Calculated properties

compound  symmetry  case  functional  remark  result  observed
tetragonal AgMg2GaSe4  I-42m, no. 121  temperature: 300  PBEsol  -  phonon contribution to the thermal conductivity along c at 300 K (Peierls–Boltzmann equation, GGA-PBEsol) 2.17 W/(m·K)  -
monoclinic SmMoO4Cl  C2/m, no. 12  -  Boltzmann equation in r2SCAN  -  off-diagonal share of the lattice thermal conductivity at 300 K from r2SCAN Boltzmann transport 16.49 %; κ_L,max/κ_L,min at 300 K (r2SCAN, BTE) 1.22; 300 K lattice thermal conductivity (LTC) in the lowest-κ direction from r2SCAN Boltzmann transport calculations 1.72 W/(m·K); mean phonon Γ/ω (r2SCAN, 300 K) 4.3 %; r2SCAN direction-averaged lattice thermal conductivity κ_L at 300 K 1.85 W/(m·K)  -
Al4SiC4  P63mc  -  evGW0 from r2SCAN  -  minimum direct band gap (evGW0) 3.01 eV  smallest direct gap 3.2 eV (hexagonal wurtzite-type Al4SiC4, phase modulated spectroscopic ellipsometry)
rhombohedral Sc5SiTe4  R-3m, no. 166  -  r2SCAN+rVV10  -  mean atomic volume 24 Å³/atom  -
MgAg3  I4/mmm  -  r²SCAN  -  ΔH_f -0.1 eV atom⁻¹  -
α-Mg2V2O7  -  -  r2SCAN+U  -  modulus of elasticity in shear 57 GPa; Young's modulus E 143 GPa  -
rhombohedral GdHIF  R-3m, no. 166  -  r²SCAN  -  ΔH_f -2.2 eV atom⁻¹  -
zinc-blende GaAs  F-43m  -  HSEsol  -  computed E_g (direct) 1.42 eV; density 5.39 g/cm3; signed distance to the hull of all other phases (positive above) -450 meV per atom  band gap 1.43 eV (bulk), density 5.32 g/cm³ (semi-insulating)
monoclinic La2IrGa  P2_1/m, no. 11  -  r²SCAN  -  density 8.52 g/cm3; signed distance to the hull of all other phases (positive above) 38 meV per atom; atomisation energy per atom 5.20 eV atom⁻¹; density of states at the Fermi energy 0.80 per eV per atom  -
tetragonal In2TeSe4  I4/m, no. 87  -  r2SCAN+rVV10  -  density 5.61 g/cm3; signed distance to the hull of all other phases (positive above) -2 meV per atom; atomisation energy per atom 3.15 eV atom⁻¹  -
orthorhombic Er4O4S3 (101)  Amm2, no. 38  -  r2SCAN+rVV10  may be polar  surface energy 1.2 J/m2  -
trigonal LiMnVF6  P321, no. 150  -  r2SCAN+U  -  magnetization M 0.5 μ_B/atom  -
orthorhombic MnSnSb  Fmmm, no. 69  -  r²SCAN  -  mean atomic volume 22 Å³/atom  -
triclinic Bi3W2SbO12  P1, no. 1  -  r2SCAN, without spin-orbit coupling, over all directions  -  conduction-band effective mass 1.63 m0  -
rhombohedral SrCa4O5  R-3m, no. 166  -  HSE06  -  mean atomic volume 14 Å³/atom  -
monoclinic TlAs3O8  C2/c, no. 15  -  HSE06  -  magnetization M 0.0 μ_B/atom  -
triclinic CsSb2S4  P-1, no. 2  -  derived from AMSET without the carriers' screening of phonons (r2SCAN's bands fitted to HSE06's, with spin-orbit coupling), and from the phonons' Boltzmann equation (r2SCAN+rVV10)  -  peak n-type ZT at 600 K with the lattice thermal conductivity scaled from 300 K 0.303  -
alpha-Bi2Te3  -  -  AMSET without the carriers' screening of phonons (r2SCAN's bands fitted to HSE06's, with spin-orbit coupling)  -  AMSET thermopower at n = 10¹⁹ cm⁻³ and T = 300 K -177 μV/K; intrinsic electron–polar-phonon scattering rate at 300 K 33.7 per ps; Fröhlich scattering fraction for electrons in the impurity-free crystal at 300 K 92 %  -
orthorhombic NdNiSi2  Cmcm, no. 63  -  r²SCAN  -  mean atomic volume 17 Å³/atom  -
trigonal Sc3Ir2  P-3m1, no. 164  -  r2SCAN+rVV10  -  transport spin polarisation P_t (negative for minority spin) 0.00 %; root-mean-square Fermi speed ⟨v_F²⟩^(1/2) 3.98 10⁵ m/s; minimum plasma energy ħω_p over all directions 3.30 eV; resistivity scaling figure of merit ρ_0 × λ 14.8 10⁻¹⁶ Ω m²; ρ_0λ along the optimal transport axis 9.8 10⁻¹⁶ Ω m²; ρ × λ (worst-case axis) 19.8 10⁻¹⁶ Ω m²  -
trigonal YAl2Si2  P-3m1, no. 164  -  time-dependent r2SCAN  -  position of the main maximum of −Im(1/ε) in TD-DFT 15.8 eV  -
tetragonal SrZnBi2 (105)  I4/mmm, no. 139  -  r²SCAN  -  work function 3.7 eV  -
tetragonal Cd2GeSiP4  I-4, no. 82  temperature: 600, bands: hse06, carriers: holes, doping: 19  r2SCAN's bands fitted to HSE06's (without spin-orbit coupling)  -  E_g (HSE06) of the input bands 2.08 eV  -
cubic LiZr2S4  Fd-3m, no. 227  -  r2SCAN+rVV10  -  bulk modulus B 63 GPa  -